First-principles data

Formula, Symmetry, Method, Mean atomic volume [Å³ per atom], experiment
CaF2 (calcium fluoride), "Fm-3m, No. 225", r2SCAN+rVV10, 13, volume 13.59 Å³/atom (diffraction)
ZnKAsO4, "I-4, No. 82", r²SCAN, 17, -
SiI2Br, "Pnma, No. 62", r2SCAN+rVV10, 39, -
intermetallic Ti3Tc2Sn, "P4/mmm, No. 123", r²SCAN, 16, -
AgCr2S4 (silver chromium sulfide), "Fd-3m, No. 227", r²SCAN, 19, -
V3Te4 (vanadium telluride), "C2/m, No. 12", r2SCAN+rVV10, 24, volume 22.29 Å³/atom (diffraction)
CrB4 (chromium boride), "Im-3m, No. 229", r²SCAN, 9, CrB4 (Immm): volume 7.45 Å³/atom (diffraction)
Ag2HgGeTeSe3, P1, r²SCAN, 28, -
Eu3InO, Pm-3m, r²SCAN, 26, -
intermetallic Pd4Zn3Al, "I4/mmm, No. 139", r²SCAN, 14, -
Ni6SnTe2 (nickel tin telluride), "I-4m2, No. 119", r²SCAN, 16, -
KRb2SbBr6, "Fm-3m, No. 225", r²SCAN, 40, -